At the r2SCAN meta-GGA level, B19 nitinol shows an atomic volume of 13.4 A^3/atom. As measured, TiNi (P21/m) has a volume of 13.69 Å³/atom (diffraction).
According to DFT (PBEsol), ferroelectric orthorhombic hafnium oxide (-0.5% uniaxial strain parallel to [100]) has an atomic volume of 11.0 A^3/atom. As measured, unstrained HfO2 (P21/c) has a volume of 11.53 Å³/atom (diffraction).
At the HSE06 hybrid DFT level, CaLaAuIn in F-43m shows an atomic volume of 27.9 A^3/atom.
According to r2SCAN meta-GGA, hexagonal CaCu$_2$Ga$_3$ in P6/mmm has an atomic volume of 16.6 A^3/atom.
According to HSE06 hybrid DFT, tetragonal Sr$_2$Fe$_2$OSe$_2$F$_2$ in I4/mmm (at p = 12 GPa) has an atomic volume of 15.3 A^3/atom.
According to PET-MAD-S 1.6 (machine-learned potential), rock-salt strontium polonide has an atomic volume of 39.6 A^3/atom. Measurements on it find a volume of 39.23 Å³/atom (diffraction).
According to r2SCAN meta-GGA, monoclinic Ni$_8$SnGe in C2/m has an atomic volume of 12.7 A^3/atom.
According to HISS, monoclinic In$_4$AlGaN$_6$ in Pm has an atomic volume of 13.5 A^3/atom.
According to r2SCAN meta-GGA, orthorhombic InGa$_6$As$_5$Sb$_2$ in Imm2 (at p = 1.5 GPa) has an atomic volume of 24.6 A^3/atom.
At the r2SCAN meta-GGA level, V3W5 in Im-3m (+1.5% biaxial strain in the (110) plane) shows an atomic volume of 15.1 A^3/atom.
According to rVV10, rhombohedral Ge$_3$ScGaTe$_6$ in R3m has an atomic volume of 29.6 A^3/atom.
According to r2SCAN meta-GGA, orthorhombic GaAl$_2$As$_3$ in Cmc2$_1$ has an atomic volume of 22.8 A^3/atom.
According to HSE06 hybrid DFT, cubic antiperovskite Ca$_3$SnO has an atomic volume of 22.5 A^3/atom. Experimentally, it has a volume of 22.59 Å³/atom (diffraction).
According to HSE06 hybrid DFT, tetragonal Cd$_3$Hg$_2$Se$_5$ in I-4m2 has an atomic volume of 29.2 A^3/atom.
According to MACE-MPA-0 (machine-learned potential), orthorhombic zinc silicon nitride in Pna2$_1$ (biaxial ε$_∥$ = +1%, (001) plane) has an atomic volume of 10.8 A^3/atom.
According to r2SCAN meta-GGA, cubic Na3Sb in Fm-3m (-0.5% uniaxial strain along [001]) has an atomic volume of 25.8 A^3/atom. Experiment gives unstrained Na3Sb (P63/mmc) a volume of 29.48 Å³/atom (diffraction).
At the GFN1-xTB (tight binding) level, Ga3AlN4 in I-42m (+1.2% biaxial strain in the (001) plane) shows an atomic volume of 12.9 A^3/atom.
According to r2SCAN meta-GGA, orthorhombic CaCuIn$_2$ in Cmcm (at p = 1 GPa) has an atomic volume of 21.8 A^3/atom. Experiment gives CaCuIn2 (Cmcm) at ambient pressure a volume of 22.09 Å³/atom (diffraction).
At the rVV10 level, rhombohedral tin diselenide (SnSe$_2$) in R-3m shows an atomic volume of 27.7 A^3/atom. In experiments on SnSe2 (P-3m1), the volume is 25.74 Å³/atom (diffraction).
According to HSE06 hybrid DFT, cubic NiSnGe in F-43m has an atomic volume of 17.6 A^3/atom.
According to SevenNet-0 (machine-learned potential), orthorhombic Sc$_5$GaN$_6$ in Pmmm has an atomic volume of 11.2 A^3/atom.
According to DFT (PBEsol), trigonal Ba$_3$Se$_2$Te in P-3m1 has an atomic volume of 37.2 A^3/atom.
At the rMS-RPBEl level, tetragonal Ti$_2$Mo$_2$Cu in I4/mmm shows an atomic volume of 15.3 A^3/atom.
According to DFT (PBEsol), wurtzite cadmium oxide in P6$_3$mc (biaxial ε$_∥$ = +3%, (10-10) plane) has an atomic volume of 16.5 A^3/atom. In the lab, unstrained CdO (Fm-3m) shows a volume of 12.94 Å³/atom (diffraction).